Calculated properties

α-MoO3 (Pnma)
functional: BLYP
remark: it relaxed far from the starting structure
E_f: -2.07 eV/atom
experimental value: formation enthalpy -744.5 kJ/mol, or -1.929 eV/atom (powder, combustion calorimetry)

HoAu3 (Pmmn)
functional: r2SCAN+D3
atomic volume: 19.1 Å^3/atom
experimental value: volume 19.13 Å³/atom (diffraction)

spinel zinc cobaltite
functional: BLYP
remark: the highest of several
LO(Γ) frequency: 614 cm^-1

Ti2AlN (P6_3/mmc)
functional: optB88-vdW
C33: 284 GPa
C44: 125 GPa
C66: 119 GPa

Ba3P3O10Cl (Pca2_1)
functional: DFT (r2SCAN)
cohesive energy E_coh: 5.63 eV/atom

A15 trichromium silicide
functional: optB86b-vdW
C33: 497 GPa
C44: 144 GPa
C66: 144 GPa
experimental value: C44 128.7 GPa (single crystal, ultrasonic wave speeds)

Ru2VGe (Fm-3m)
functional: AM05
E_f: -0.37 eV/atom

FeB-type YNi
functional: RPBE
lattice constant a: 7.230 Å
b-axis length: 4.169 Å
unit-cell edge length c: 5.567 Å
experimental value: a = 7.156, b = 4.124, c = 5.515 Å (diffraction, on the paper's own axes)

Co2TiSi (Fm-3m)
functional: revPBE+D3
lattice constant a: 5.650 Å
experimental value: a = 5.744 Å (powder XRD)

dibarium titanate (Ba2TiO4) (P2_1/c)
functional: DFT (r2SCAN)
unit-cell edge length c: 11.878 Å
β: 117.47 °

AlB2-type TaB2 (P6/mmm)
functional: PBE+D3
atomic volume: 9.0 Å^3/atom
experimental value: volume 8.90 Å³/atom (diffraction)

perovskite potassium zinc trifluoride (Pm-3m)
functional: DFT-PBE
lattice constant a: 4.127 Å
experimental value: a = 4.06 Å (perovskite, cubic perovskite cell)

trichromium dicarbide (Cr3C2) (Pnma)
functional: HSEsol
lattice constant a: 5.573 Å
b-axis length: 2.758 Å
unit-cell edge length c: 11.573 Å
experimental value: a = 5.553 Å (on the paper's own axes)

beta-KBiSe2
functional: vdW-DF2
lattice constant a: 4.437 Å
unit-cell edge length c: 23.370 Å
experimental value: a = 4.264, c = 23.029 Å (298 K, diffraction)

Na3Li(SO4)2·6H2O (R3c)
functional: DFT (r2SCAN)
lattice constant a: 8.362 Å
unit-cell edge length c: 29.996 Å
experimental value: a = 8.44, c = 30.19 Å

Pb5(PO4)3Cl (P63/m)
functional: revPBE+D3
lattice constant a: 10.058 Å
unit-cell edge length c: 7.335 Å
experimental value: a = 9.97, c = 7.33 Å (pyromorphite)